r²SCAN predicts that lanthanum fluoride [#225] has an ε_∞ (r2SCAN) of 3.09.
HSE gives AlCdSbSe [#29] a calculated direct gap E_g^dir of 1.78 eV.
When Ga2O3 (R-3c) is measured, the band gap is 5.1 eV (α, corundum). r2SCAN+rVV10 predicts that alpha-gallium oxide has a calculated VBM–CBM gap of 3.59 eV.
Experiment gives ZnS (F-43m) a formation enthalpy of -206.1 kJ/mol, or -1.068 eV/atom. r²SCAN gives zinc-blende ZnS [F-43m] a formation energy from the elements of -0.98 eV/atom.